Computed values

| Crystal | Symmetry | Case | Theory | Remark | net magnetic moment μ [Bohr magnetons per atom] | lab value |
|---|---|---|---|---|---|---|
| cubic Mn2Y2O7 | Fd-3m | -1.5% biaxial strain in the (001) plane | SCAN | - | 0.55 | unstrained Mn2Y2O7 (Fd-3m): saturation moment per atom 0.4818 μB (powder, 5 K, magnetization versus field) |
| CrSnTe3 | R-3 | - | LDA (VWN) | - | 0.60 | - |
| tetragonal CoF2 | P42/mnm | -3% biaxial strain in the (001) plane | PBE | - | 0.00 | - |
| cubic SnNiRhMn | F-43m | - | PBEsol | - | 1.05 | SnNiRhMn (L2_1 Heusler, Fm-3m): saturation moment per atom 1.01 μB |
| rhombohedral Ga4Fe6Li | R-3m | - | PW91 | - | 1.04 | - |
| rhombohedral Ti2NiMgO6 | R3 | at 5 GPa | PBEsol | - | 0.20 | - |
| Hf4NiGa5 | P4/m | - | PBE | - | 0.00 | - |
| rhombohedral HfWCTi | R3m | - | PBEsol | - | 0.10 | - |
| ramsdellite MnO2 | - | +3% biaxial strain in the (001) plane | r2SCAN | - | 0.00 | - |
| TiVO4 | Pnc2 | -3% uniaxial strain along [001] | LDA | - | 0.17 | - |
| triclinic PdCuNa4F8 | P-1 | -0.8% biaxial strain in the (100) plane | vdW-DF-cx | - | 0.07 | - |
| cubic VRbKF6 | F-43m | - | SCAN | - | 0.11 | - |
| orthorhombic Ru2ScKO6 | Amm2 | on the lattice of KScHf2O6 | PBE | - | 0.30 | - |
| orthorhombic FeLi2O3 | Cmc21 | +1% biaxial strain in the (100) plane | PBEsol0 | - | 0.00 | - |
| orthorhombic CrWSiN | Pmm2 | - | revPBE | - | 0.28 | - |
| orthorhombic CrHgRbF6 | Imma | - | r2SCAN | - | 0.00 | - |
| rhombohedral SbInNi2O6 | R3 | +2% biaxial strain in the (0001) plane | HSE03 | - | 0.00 | - |
| CdMnSSe | P3m1 | spins ferromagnetic | PBE+D2 | - | 1.25 | - |
| hexagonal Fe5Si3 | P63/mcm | +2% biaxial strain in the (0001) plane, other dimensions held | PBE | - | 1.05 | unstrained Fe5Si3 (D8_8 (Mn5Si3 type), P63/mcm): saturation moment per atom 0.606 μB (0 K) |
| cubic AgGaMn6N2 | Fm-3m | - | LDA | doubtful | 0.39 | - |
| rhombohedral FeNi | R-3m | - | PW91 | - | 1.56 | Fe0.5Ni0.5 (alloy, Fm-3m): saturation moment per atom 1.56 μB (single crystal, 300 K, disordered, volume magnetization) |
| hexagonal Co3Nb3Ge2Si | P-62m | - | PBE | - | 0.18 | - |
| tetragonal Sn3CuO4 | P4/mmm | - | PBE | - | 0.09 | - |
| monoclinic Sn3VS8 | P2/m | -1.6% uniaxial strain along [010] | PBE+D3(BJ) | - | 0.06 | - |
| hexagonal FeSe | P63/mmc | spins ferromagnetic | MS2 | - | 0.16 | - |
| orthorhombic TaVO4 | Cmmm | at 15 GPa | LDA | - | 0.30 | - |
| Nb4V2Si5 | Ibam | - | PBE | - | 0.00 | - |
| hexagonal BiAgEu | P63/mmc | +3% biaxial strain in the (0001) plane | PBEsol | - | 2.32 | - |
| double perovskite OsCaBa2O6 | - | at 3 GPa | r2SCAN | - | 0.20 | - |
| tetragonal CoMn | P4/mmm | - | WC | - | 0.37 | - |
| WReSe4 | P-6m2 | - | LDA | - | 0.04 | - |
| rhombohedral In2Ni4MnSc | R-3m | - | PBE | - | 0.53 | - |